When CaMoN3 (space group C2/m) is calculated with Boltzmann equation in r2SCAN, the proportion of κL due to wave-like phonon tunnelling at 300 K (Boltzmann equation, r2SCAN) is 3.88 %, the maximum-to-minimum directional phonon thermal conductivity ratio at 300 K from the r²SCAN functional is 2.08, the κ_lat along the lowest-conductivity axis (T = 300 K, r²SCAN) is 4.74 W m-1 K-1, the mean relative phonon linewidth at 300 K (r2SCAN) is 1.9 % and the r2SCAN BTE lattice thermal conductivity at 300 K, averaged over x, y and z is 7.09 W m-1 K-1.
When Th₂CuC₂ (space group I4/mmm) (spin-orbit: if heavy) is calculated with the bands' velocities (r2SCAN, with PBEsol's spin-orbit correction), the plasma energy ħω_p (r2SCAN) is 3.48 eV.
We ran a device simulation on DFT inputs on NaBO₂ (space group R-3c) (wavelength: 248, thickness: 2000, diameter: 50, bias: 3, gap: HSE06, bands: semilocal, hole mobility: 0.5) (remark: with an input set by hand) and found that its hole mobility in the photodiode is 0.5 cm2/V·s.
We ran DFT (r2SCAN) on AgCd₂AlSe₄ (space group I-42m) and found that its κL along the highest-κ direction at 300 K (r2SCAN, BTE) is 1.95 W m-1 K-1.
We ran DFT (r2SCAN) on Ti₂PtN (space group Cmcm) and found that its rms group velocity of electrons at the Fermi energy is 3.83 10⁵ m/s, its a-axis plasma frequency is 4.17 eV, its ħω_p,b is 2.50 eV and its plasma energy along the c direction is 4.05 eV.
We ran DFT (r2SCAN) on Cu (space group Fm-3m) and found that its K0 is 163 GPa. As measured, it has a bulk modulus of 140 GPa (293 K, soft).
We ran DFT (r2SCAN) on Ca₃PdSi₃ (space group Cmcm) and found that its ρ_calc is 3.44 g cm⁻³, its energy relative to competing phases is 43 meV atom⁻¹, its crystal binding energy relative to isolated atoms is 4.14 eV/atom and its density of states at the Fermi level is 0.29 per eV per atom.
When Sr₂Ir (space group Fm-3m) is calculated with DFT (r2SCAN), the 555 nm reflectivity contrast between light polarizations is 0 points.
We ran r2SCAN+rVV10 on Rb4MgF6 (space group R-3c) and found that its formation enthalpy is -3.21 eV/atom.
We ran r2SCAN, from the optical spectrum on α-WC and found that its plasma frequency of the Drude term is 3.14 eV.
When Cs₂AgSbCl₆ double perovskite is calculated with r2SCAN+rVV10, the volume is 29.9 Å^3/atom. Experimentally, it has a volume of 30.32 Å³/atom (213 K, diffraction).
We ran DFT (r2SCAN) on the (1 0 1) Th₃OsPt₂ surface (space group Pnma) and found that its work function Φ is 3.44 eV.
When Mg₄TiN₄ (space group Cmcm) (temperature: 900, bands: hse06, carriers: holes, doping: 19) is calculated with AMSET without the carriers' screening of phonons (r2SCAN's bands fitted to HSE06's, with spin-orbit coupling), the hole mobility at 900 K (AMSET) is 1 cm2/V·s, the μh (AMSET, 900 K, second-best axis) is 1 cm2/V·s, the ratio of POP to total scattering rate for holes in the pristine crystal at T = 900 K is 83 %, the 1/τ_POP (holes, pure crystal, 900 K) is 425.9 per ps, the μh (p = 10¹⁹ cm⁻³, 900 K, AMSET) is 1 cm2/V·s and the AMSET electrical conductivity at 900 K for a hole concentration of 10¹⁹ cm⁻³ is 2 S/cm.
We ran DFT (r2SCAN) on Hf₄Fe₂In₅ (space group Pbam) and found that its net magnetic moment μ is 0.00 μB/atom.
We ran r2SCAN with the gap of HSE06, with independent particles on CaMg2N2 (space group P-3m1) and found that its thin-film extinction coefficient (k) at λ = 365 nm is 0.08 and its thin-film refractive index (n) at λ = 365 nm is 2.65.
We ran DFT (r2SCAN) on the (20-1) surface of V5C2 (space group C2/c) and found that its surface energy per unit area is 3.00 J/m^2.
When Mn₃PaO₆ (space group P1) is calculated with HSE06, on the structure from r2SCAN, of the electrons alone, at long wavelengths, the double refraction is 0.184 and the refractive index is 2.160.
When MnCoB (space group Fmmm) is calculated with DFT (r2SCAN), the volume is 9.1 Å^3/atom.
When Sm₂Ge₂O₇ (space group C2/m) is calculated with DFT (r2SCAN), the K0 is 122 GPa.
When tetragonal Sr₂ZnMoO₆ is calculated with r2SCAN+rVV10, the net magnetic moment μ is 0.00 μB/atom.
We ran evGW0 from r2SCAN on SrTe₃O₈ (space group P4₂/m) and found that its minimum vertical QP gap in eigenvalue-only self-consistent GW with fixed W (evGW0) is 4.64 eV.
When CaB₂C₆ (space group Cmmm) is calculated with hybrid DFT (HSE06), the calculated band-gap energy is 0.00 eV.
We ran AMSET without the carriers' screening of phonons (r2SCAN's bands fitted to HSE06's, with spin-orbit coupling) on SbAs3Te6 (space group P21/m) and found that its AMSET electron drift mobility at T = 900 K is 19 cm2/V·s, its maximum n-type power factor at 900 K (AMSET) is 8.2 μW/(cm K²), its Seebeck coefficient calculated with AMSET at 900 K and an electron concentration of 10¹⁹ cm⁻³ is -318 μV K⁻¹, its peak dimensionless figure of merit for electron carriers at 900 K with an assumed phonon thermal conductivity κph is 0.55, its second-best-axis μn at 900 K computed with AMSET is 11 cm2/V·s and its 1/τ_POP (electrons, pure crystal, 900 K) is 156.1 per ps.
We ran DFT (r2SCAN) on Ni2Co3O8 (space group C2/m) and found that its net magnetic moment μ is 0.00 μB/atom.